## L12 Fe3Ga (Pm-3m), (311) surface, 4.3 Å film
PBEsol+DMFT results
maximum PM-phase persistent d-shell moment: 2.379 Bohr magnetons
highest instantaneous on-site magnetic moment of the d electrons: 2.655 Bohr magnetons

## zircon (ZrSiO4), Na replacing Si (Na_{Si}), site fraction 1/6
GGA-PBEsol results
theoretical width of the largest electronic gap close to EF: 2.813 eV
theoretical HOMO-LUMO gap: 0.000 eV
experimental value: undoped ZrSiO4 (I41/amd): band gap = 7.1 eV (estimate from synchrotron-excited luminescence spectra)

## NbPdGe (No. 189), neutral Nb-on-Ge antisite (Nb_{Ge}) (next to 3 Nb and 6 Pd), supercell size: 27 atoms, reference: pure elements
SevenNet-l3i5 (machine-learned potential) results
E_form: 1.6 eV

## B4PAs2Sb (No. 160), neutral Sb-on-P antisite (Sb_{P}), supercell size: 32 atoms, reference: pure elements
r²SCAN results
E_form: 1.6 eV

## VAlO3 (No. 11), (110)-oriented surface, slab thickness = 10.4 Å
r²SCAN results
remark: not the ground state
net magnetic moment μ: 0.4 μ_B/atom

## Co3NiAl3 (R3m)
GGA-PBEsol results
volume: 12 Å³/atom

## KZnSb (P-6m2), (11-20) surface, 4.5 Å film
r²SCAN results
ionization potential: 3.4 eV

## CuIn2Sb2 (No. 14), (001)-oriented surface, slab thickness = 11.2 Å
r²SCAN results
work function φ: 3.9 eV